First-principles data

1. HfMoAs4 [Cm]: r2SCAN+rVV10 net moment 0.00 μB/atom
2. CaTb4Si3O13 [P6_3]: r2SCAN meta-GGA (remark: without LO-TO splitting) top optical phonon 1045 cm-1
3. Ca2ThAs2Br2 [R-3m]: HSE06 hybrid DFT calculated least direct gap 1.88 eV
4. LiLaO2 [R-3m]: r2SCAN+U volume 17.9 Å³/atom
5. Zn(SeCN)2 [I-4]: r2SCAN meta-GGA electronic permittivity by r2SCAN 3.32
6. YAlSi [I41md]: r2SCAN meta-GGA volume 20.3 Å³/atom; vs observed: YAlSi (Cmcm): volume 19.57 Å³/atom (diffraction)
7. ScOF [P2_1/m]: r2SCAN meta-GGA volume 11.4 Å³/atom; vs observed: ScOF (P21/c): volume 11.46 Å³/atom (diffraction)
8. Ba2AsBr [R-3m]: r2SCAN+rVV10 density-of-states mass of the electrons 1.09 mₑ, electron mass in the lightest direction 0.44 mₑ, electron mass in the heaviest direction 0.46 mₑ, electrons' distance to the next band at their edge 2.24 eV, density-of-states mass of the holes 9.56 mₑ, hole mass in the lightest direction 2.36 mₑ
9. Ni6Si2B [P-62m]: DFT (PBE) net moment 0.00 μB/atom
10. ordered Ba0.5Sr0.5O [P6_3/mmc]: a calculation of effective masses (r2SCAN on HSE06's structure, without spin-orbit coupling) distance from the holes' edge to the other spin's 0.00 eV
11. Al2TaO4(PO4) [P222_1]: r2SCAN meta-GGA electronic permittivity 2.34
12. HfTiCu [P4/nmm]: r2SCAN+rVV10 energy of formation -0.12 eV/atom
13. CuAu-type MgIn: PBEsol, at 300 K with vibrations volume at 300 K with vibrations by PBEsol 23.05 Å³ per atom; vs observed: volume 23.03 Å³/atom (diffraction)
14. Y2GeI2 [R-3m]: r2SCAN+rVV10 mean electron mass 0.39 m_e
15. alpha-TiNI [Pmmn]: HSE06 hybrid DFT calculated band gap 0.59 eV
16. MgGaCl3 [R3c]: r2SCAN+rVV10 net moment 0.00 μB/atom
17. Ta3SeI4Br3 [P3m1]: r2SCAN+rVV10 share of the heat-carrying phonons' scattering that is by four-phonon collisions at 300 K by the Boltzmann equation in r2SCAN 4 %, lattice thermal conductivity in r2SCAN with dispersion forces at 300 K in the best direction 4.3 W/(m K)
18. LiBiTe2 [I41/amd]: rev-vdW-DF2 calculated band gap 0.26 eV
19. PbCl2 [P-3m1]: HSE06 hybrid DFT calculated band gap 3.63 eV; vs observed: PbCl2 (orthorhombic, Pnma): band gap 4.86 eV (5 K, from n=1 and n=2 excitons, assumed hydrogenic, exciton series)
20. IrBeAl [P4/nmm]: DFT-LDA depth of absorption at 30.4 nm by TDDFT 24.6 nm, depth of absorption at 58.4 nm by TDDFT 9.7 nm, reflectance at 30.4 nm by TDDFT 0.83 %, reflectance at 58.4 nm by TDDFT 19.5 %
21. Ba2WO5 [P4mm]: DD-r2SCANH with spin-orbit coupling calculated band gap 5.72 eV; vs observed: Ba2WO5 (Pnma): band gap 3.9 eV (powder, UV-vis diffuse reflectance)
22. arsenopyrite-type RuSbS: r2SCAN meta-GGA static permittivity 26.8
23. double perovskite Ba2InTaO6: r2SCAN, of the electrons alone, at long wavelengths refractive index 2.084, birefringence 0.000
24. SrRhAs [P2_13]: DFT (PBEsol) logarithmic mean energy of the phonons that couple 11.6 meV, product of λ and the phonons' mean square energy 63 meV²